First-principles data

DFT (r2SCAN) gives K1 O2 V1 (space group I-42d, #122) a density of 3.27 g/cm³, an energy above competing phases of 98 meV/atom, a cohesive energy of 5.04 eV/atom and a states at Fermi level of 0.02 per eV per atom. r2SCAN+U predicts that manganese monofluoride (space group Cmcm, #63) has a net moment of 0.00 μB/atom. DFT (r2SCAN) gives Li1 Mn1 Ni1 O4 (space group Imma, #74) an energy of formation of -1.81 eV/atom. r2SCAN+U gives Cr2 Li1 O5 (space group C2/c, #15) an energy of formation of -1.98 eV/atom. DFT-PBE gives CaPdTe (space group P63mc) an energy of formation of -1.08 eV/atom. DFT (r2SCAN) predicts that H12 K4 Li1 Mg3 (space group Im-3m, #229) has a net moment of 0.00 μB/atom. DFT (r2SCAN) gives Ge1 Na2 O2 Te1 (space group P21, #4) a volume of 21.7 Å³/atom. DFT (r2SCAN) predicts that H1 Lu2 Nb1 O6 (space group P2, #3) (ISPIN = 1) has an energy of formation of -3.16 eV/atom. DFT (r2SCAN) gives Cu1 Ga2 Ni5 (space group R-3m, #166) an energy of formation of -0.23 eV/atom. r2SCAN+rVV10 predicts that zinc aluminum telluride (space group I-42m, #121) has an energy of formation of -0.45 eV/atom. r2SCAN+U gives CrV2O5 (space group Cc) a largest atomic moment of 2.43 μB, a magnetisation of 0.86 T and a lead of parallel spins over the best other order of 5 meV per magnetic atom. DFT-PBE predicts that K2NaAlAs2 (space group Ibam) has an energy of formation of -0.58 eV/atom. DFT-PBE gives MgCu2-type CePt2 a bulk modulus of 150 GPa. r2SCAN+rVV10 predicts that K3 Mo1 S3 (space group P-62m, #189) has a net moment of 0.00 μB/atom. r2SCAN+U fit to orders gives Mn2CrCl6 (space group Pnnm) (transition: Néel) a Curie-Weiss temperature by the fit to orders of -86 K, a magnon bandwidth by the fit to orders of 12 meV and a magnon speed by the fit to orders of 4.8 km/s. r2SCAN+rVV10 gives Cl3 Eu1 Tl1 (space group R-3c, #167) a largest atomic moment of 6.83 μB, a magnetisation of 0.52 T and a lead of parallel spins over the best other order of 1 meV per magnetic atom. In the lab, Li2MoO4 (R-3) shows a volume of 13.49 Å³/atom (150 K, diffraction). DFT-PBE predicts that lithium molybdate (space group P63, #173) has a volume of 18.1 Å³/atom. DFT (r2SCAN) predicts that Fe1 Ga1 Ir4 Mn2 (space group I4/mmm, #139) has a calculated band gap of 0.00 eV. DFT (r2SCAN) gives SrCa2TeO6 (space group P-1) a volume of 14.8 Å³/atom. DFT (r2SCAN) gives TaFeSi (space group Pnma) (no spin) an energy of formation of -0.48 eV/atom. DFT (r2SCAN) predicts that Fe4 Mn1 (space group R-3m, #166) has a density of 7.33 g/cm³, an energy above competing phases of 169 meV/atom, a cohesive energy of 4.21 eV/atom and a states at Fermi level of 0.82 per eV per atom. r2SCAN+D4 predicts that silicon diiodide (space group P-1, #2) has a lattice energy of 117.4 kJ/mol. r2SCAN+rVV10 gives actinium oxychloride (space group P4/nmm, #129) a net moment of 0.00 μB/atom. DFT (r2SCAN) predicts that CeHfO4 (space group P-4m2) has an energy of formation of -3.66 eV/atom. r2SCAN+rVV10 predicts that Ge1 K2 Ni4 P3 (space group Pm, #6) has a density of 4.17 g/cm³, a cohesive energy of 4.12 eV/atom and a states at Fermi level of 0.277 per eV per atom. r2SCAN+U predicts that As1 Li1 Mn2 O6 (space group P1, #1) has a net moment of 0.00 μB/atom. PBEsol with the coupling to phonons gives Na1 Tl3 (space group Pm-3m, #221) a Sommerfeld coefficient γ of 12.16 mJ/(mol K²). hybrid DFT (HSE06) predicts that T′-phase lanthanum cuprate has an energy of formation of -2.73 eV/atom. r2SCAN+U+rVV10 gives MnBrCl (space group Pmn21) a net moment of 0.00 μB/atom. DFT (r2SCAN) predicts that KAgLa2Se4 (space group Imma) has an energy of formation of -1.73 eV/atom. DFT-PBE gives potassium tetrafluoroiodate (space group I4/mcm, #140) a volume of 20.6 Å³/atom. r2SCAN+U gives O6 Pb2 Ti1 V1 (space group Pmm2, #25) a net moment of 0.00 μB/atom.